1. double perovskite Ba2ZnMoO6: r2SCAN meta-GGA net moment 0.00 μB per atom
2. Mo3Fe3CH2 [Fd-3m]: r2SCAN meta-GGA bulk modulus 229 GPa
3. Y4B3 [Cmcm]: r2SCAN meta-GGA theoretical band gap 0.00 eV
4. Ba2Y2CuPtO8 [Pnma, orthorhombic]: r²SCAN+U (remark: the magnetic order is undecided) largest atomic moment 0.67 μB, magnetisation 0.00 T, lead of parallel spins over the best other order 0.0 meV per magnetic atom
5. VO2(B): r²SCAN+U bulk modulus 178 GPa [measured: VO2 (C2/m): bulk modulus 129.1 GPa (nanostructure, X-ray diffraction in a diamond anvil cell)]
6. SmGdCrNiSi4 [Pmmn, orthorhombic]: r2SCAN meta-GGA energy of formation -0.70 eV per atom
7. La2SiO4 [P2_1, monoclinic]: r2SCAN meta-GGA density 5.29 g/cm³, energy above competing phases 66 meV/atom, cohesive energy 6.74 eV/atom
8. V3Co2Pd2Cu [P4/mmm, tetragonal]: DFT (PBEsol) density 9.24 g/cm³, energy above competing phases 49 meV/atom, states at Fermi level 1.15 per eV per atom